DFT results

Within r2SCAN+D3(BJ), TiPtO4 (I41md) is found to have a volume of 10.6 Å³ per atom. Al₂Ga₂NPAs₂ (C2) was studied in AM05, where its volume equals 18.8 Å³ per atom. Hf₃ZrO₂ (C2/m) was studied in r2SCAN+rVV10, where its volume equals 15.3 Å³ per atom. Within DFT (PBEsol), Pb₄S₂SeTe (C2/m) is found to have a volume of 28.2 Å³ per atom. Sr8BiSb3O2 (Amm2) was studied in DFT (PBEsol), where its volume equals 30.2 Å³ per atom. Within r2SCAN meta-GGA, Ni2HfGe2 (P4/nmm) is found to have a volume of 14.4 Å³ per atom. Within r2SCAN meta-GGA, Ti₅TaRu₆ (Immm) is found to have a volume of 14.6 Å³ per atom. Fr₄CuBr₃ (Cmmm) was studied in r2SCAN meta-GGA, where its volume equals 52.0 Å³ per atom. Within PET-MAD-S 1.6 (machine-learned potential), CdHg₄SeTe₄ (P1) is found to have a volume of 34.2 Å³ per atom. Within DFT (PBEsol), CeCuOTe (P4/nmm) is found to have a volume of 18.7 Å³ per atom. In the lab, LiO2 (Fm-3m) shows a volume of 8.59 Å³/atom (diffraction). Within MACE-MPA-0 (machine-learned potential), pyrite-type lithium superoxide is found to have a volume of 9.8 Å³ per atom. NaHClBr (Cm) was studied in DFT (PBEsol), where its volume equals 25.3 Å³ per atom. RbNa4I5 (C2/m) was studied in r2SCAN meta-GGA, where its volume equals 37.0 Å³ per atom. Within PET-OMAD-S (machine-learned potential), Zn₃CuS₄ (P4̄3m) is found to have a volume of 18.6 Å³ per atom. LaH₂I (R3̄m) was studied in SevenNet-0+D3(BJ) (machine-learned potential), where its volume equals 20.7 Å³ per atom. Pt₇ZnSi₂ (I4/mmm) was studied in DFT (PBEsol), where its volume equals 15.0 Å³ per atom. Within r2SCAN meta-GGA, Pb₂TiNbO₆ (P4/mmm) is found to have a volume of 12.8 Å³ per atom. Within DFT (PBEsol), V3C2 (Cmcm) is found to have a volume of 9.5 Å³ per atom. Within rev-vdW-DF2, Ag₂SeS₃Ta₂O₁₄ (Pm) is found to have a volume of 13.9 Å³ per atom. In the lab, NbZn3 (Pm-3m) shows a volume of 15.22 Å³/atom (diffraction). Within HSE06 hybrid DFT, NbZn₃ (P6̄m2) is found to have a volume of 15.9 Å³ per atom. Experiment gives Li3TaO4 (C2/c) a volume of 9.39 Å³/atom (diffraction). lithium orthotantalate (I4̄3m) was studied in DFT (PBEsol), where its volume equals 9.2 Å³ per atom. Fe₂Co₃Ni₃ (P1̄) was studied in DFT (PBEsol), where its volume equals 10.6 Å³ per atom. Within PET-OMAD-S (machine-learned potential), Rb₂K₂Mg₄BiSb₃ (I4mm) is found to have a volume of 32.6 Å³ per atom. Within MACE-MPA-0 (machine-learned potential), Be4Sn4P4Bi3Sb (P1) is found to have a volume of 24.6 Å³ per atom. Within PET-OMAD-S (machine-learned potential), CsIBr (Cm) is found to have a volume of 49.4 Å³ per atom. CoAgCu4 (P4mm) was studied in DFT (PBEsol), where its volume equals 12.1 Å³ per atom. Within r2SCAN meta-GGA, Nb₂VW (Fm3̄m) is found to have a volume of 16.3 Å³ per atom. Within PET-MAD-S 1.6 (machine-learned potential), MgHg₂ZnTe₄ (R3m) is found to have a volume of 33.3 Å³ per atom. In experiments on SiS2 (I-42d), the volume is 21.34 Å³/atom (diffraction). tetragonal SiS2 (I-42d) was studied in revTPSS, where its volume equals 22.3 Å³ per atom. Within PET-OMat-S (machine-learned potential), Ta₅Cu (P1̄) is found to have a volume of 17.4 Å³ per atom. Within HSE06 hybrid DFT, Cd₃Hg₅Be₂S₂Te₈ (Pm) is found to have a volume of 30.7 Å³ per atom. NaLiPbGeCl₆ (R3) was studied in vdW-DF3-opt2, where its volume equals 25.3 Å³ per atom.